| compound | symmetry | functional | result | measured |
|---|---|---|---|---|
| KB5C | P31 | r2SCAN meta-GGA | r2SCAN electronic dielectric constant 5.77 | - |
| Mg2Pd6B | Fm-3m | r2SCAN meta-GGA | B0 152 GPa | - |
| Ta3TcS6 | P6322 | r2SCAN meta-GGA | ΔEf -1.16 eV/atom | - |
| RhCuGa2 | P4222 | r²SCAN+rVV10 | cell volume per atom 13.3 Å3/atom | - |
| BiCuS2 | P3m1 | r2SCAN meta-GGA | cell volume per atom 21.6 Å3/atom | BiCuS2 (Pnma): volume = 21.85 Å³/atom (diffraction) |
| (H3O)2SnCl6·8H2O | P21/c | r²SCAN+rVV10 | B0 16 GPa | - |
| Cs2NaVTe4 | Fddd | r²SCAN+rVV10 | cell volume per atom 42.2 Å3/atom | - |
| In2(CN2)3 | R-3c | DD-r²SCANH with spin-orbit coupling | theoretical bandgap energy 4.50 eV | - |
| LaNiSn3 | Cmmm | r2SCAN meta-GGA | B0 78 GPa | - |
| TaPt5Zn | P4/mmm | r2SCAN meta-GGA | B0 214 GPa | - |
| Cu3As | Cmcm | r2SCAN meta-GGA | mass density 7.70 g/cc; formation energy ΔEcp relative to the most competing phases 107 meV/atom; cohesive energy Ec 3.53 eV/atom; total DOS at the Fermi energy 0.36 per eV per atom | Cu3As (cubic, I-43d): density = 8 g/cm³ |
| CuNi4O5 | Pnnm | r²SCAN+U | B0 199 GPa | - |